Within r2SCAN, gallium scandium aluminum oxide (Ga₂ScAlO₆) (C2/m) is found to have a volume of 10 Å³ per atom.
the Pd-Ni-Au-In compound PdNi₂Au₂In (P3m1) was studied in r2SCAN (remark: doubtful: this method may have relaxed the cell to another structure than the given one), where its volume equals 15 Å³ per atom.
Within PBEsol, Ba2YFe3O8 (P4/mmm) (-0.75% biaxial strain in the (100) plane) (remark: doubtful) is found to have a volume of 12 Å³ per atom.
Within PET-MAD-S 1.6 (machine-learned potential), coesite (SiO2) (C2/c) (-1.6% biaxial strain in the (010) plane) is found to have a volume of 11 Å³ per atom. As measured, unstrained SiO2 (C2/c) has a volume of 11.45 Å³/atom (diffraction).
CdMnSe2 (Cm) (+1.6% biaxial strain in the (001) plane) was studied in PBEsol, where its volume equals 26 Å³ per atom.
the Co-Pt-Mn compound CoPtMn₂ (I4̄m2) was studied in PET-OMat-S (machine-learned potential), where its volume equals 13 Å³ per atom.
strontium cadmium platinum oxide (Sr₃CdPtO₆) (R3̄c) was studied in PET-OMat-S (machine-learned potential), where its volume equals 15 Å³ per atom. When it is measured, the volume is 14.14 Å³/atom (293 K, diffraction).
Ga₅Al₃Se₅S₃ (P3m1) (P = 6 GPa) was studied in r2SCAN+D3(BJ), where its volume equals 21 Å³ per atom.
Within r2SCAN, tin gallium sulfide (SnGa₄S₇) (Pc) ((001)-plane biaxial strain: -2%) is found to have a volume of 23 Å³ per atom. Experiment gives unstrained SnGa4S7 (Pc) a volume of 22.91 Å³/atom (293 K, diffraction).
CdI2-type PdTe₂ ((101̄0)-plane biaxial strain: +1.5%) was studied in PBEsol, where its volume equals 24 Å³ per atom. In the lab, unstrained PdTe2 (P-3m1) shows a volume of 23.90 Å³/atom (113 K, diffraction).
Within PBEsol, ZrNi3Si2 (C2/m) is found to have a volume of 13 Å³ per atom.
HfSnS₃Se (Cm) was studied in r2SCAN+D3(BJ), where its volume equals 24 Å³ per atom.
yttrium boride (YB₁₂) (Fm3̄m) was studied in r2SCAN, where its volume equals 8 Å³ per atom. Measurements on it find a volume of 8.11 Å³/atom (diffraction).
Within HSE06, hafnium zirconium titanium arsenide (Hf₆ZrTiAs₂) (P4/mmm) is found to have a volume of 24 Å³ per atom.
Within PBEsol, the V-W-Mo-Mn compound VWMoMn (P4₂/mmc) (-1% [001] uniaxial strain) is found to have a volume of 14 Å³ per atom.
Within MACE-MPA-0 (machine-learned potential), Zr₂SnC MAX phase is found to have a volume of 18 Å³ per atom.
B₂AsBi (R3m) (-2% [112̄0] uniaxial strain) was studied in PBEsol, where its volume equals 17 Å³ per atom.
Within HSE06, LiGa₃As₂Se₂ (P4̄m2) is found to have a volume of 23 Å³ per atom.
Within r2SCAN, the Ta-Al compound Ta₂Al (I4/mmm) is found to have a volume of 17 Å³ per atom.
CdIn2HfO6 (P-6m2) was studied in PBEsol, where its volume equals 14 Å³ per atom.
Within LAK, SrPb3Po4 (Pm-3m) is found to have a volume of 41 Å³ per atom.
the Mo-Co-Pt compound MoCoPt₂ (Pmm2) (moments aligned in the same direction) was studied in AM05, where its volume equals 14 Å³ per atom.
Within SevenNet-0 (machine-learned potential), the Co-Sn compound CoSn (Pm3̄m) is found to have a volume of 15 Å³ per atom.
Within r2SCAN, titanium platinum silicide (TiPtSi) (Pnma) is found to have a volume of 15 Å³ per atom.